Computed values

PtAuB2 [F222] was studied in LDA, where its density of states N(E) averaged over approximately EF ± 0.4 eV equals 0.289 states/eV per atom.
In the lab, TaB (Cmcm) shows a = 3.28, b = 8.67, c = 3.15 Å (polycrystal, X-ray diffraction, on the paper's own axes). CrB-type TaB was studied in r2SCAN, where its a-axis length equals 3.278 Å, its cell parameter along the b axis equals 8.685 Å and its c-axis lattice parameter equals 3.155 Å.